Calculated properties

[LDA (VWN)] HfFeRhTl (F-43m, cubic): density of states within about 0.2 eV of the Fermi level = 0.324 states/eV per atom, mean Fermi velocity = 2.731 10⁵ m/s
[DFT-r2SCAN] MgIn2SeSTe2 (Pc, monoclinic): volume = 31.8 Å³/atom
[DFT-PBEsol] Cr11Si5 (Pm-3m, cubic) (remark: doubtful): net moment = 0.44 μB/atom
[r2SCAN+rVV10] Ag3LaZr2 (P4/mmm, tetragonal): density of states within about 0.2 eV of the Fermi level = 1.093 states/eV per atom
[DFT-r2SCAN] TaTi3O8 (R-3, rhombohedral): bulk modulus = 261 GPa
[DFT-PBEsol] Mn5CoNi (R3m, rhombohedral), -2% (0001) biaxial strain: density of states within about 0.2 eV of the Fermi level = 1.393 states/eV per atom, energy relative to the unstrained cell = 17.37 meV/atom, mean in-plane stress, positive in tension = -14.36 GPa
[HSE03] O3-sodium cobalt oxide, +0.5% uniaxial deformation along [1-100]: calculated band gap = 3.70 eV
[HSE12s] Ti6CoPd (Pm-3, cubic): calculated band gap = 0.00 eV
[DFT-PBEsol] uranium diantimonide (Pnma, orthorhombic): volume = 26.0 Å³/atom; vs expt.: USb2 (P4/nmm): volume 26.59 Å³/atom (diffraction)
[DFT-r2SCAN] YGe3 (Cmcm, orthorhombic), +2% (100) biaxial strain: volume = 21.2 Å³/atom
[DFT-r2SCAN] V2Cr2Al5 (Immm) (remark: doubtful): density of states within about 0.2 eV of the Fermi level = 0.474 states/eV per atom, spin polarisation near the Fermi level = -15.76 %, largest spin moment on one atom = 3.213 μB
[MACE-MPA-0 (machine-learned potential)] Hf2W2C3 (C2/m): bulk modulus = 224 GPa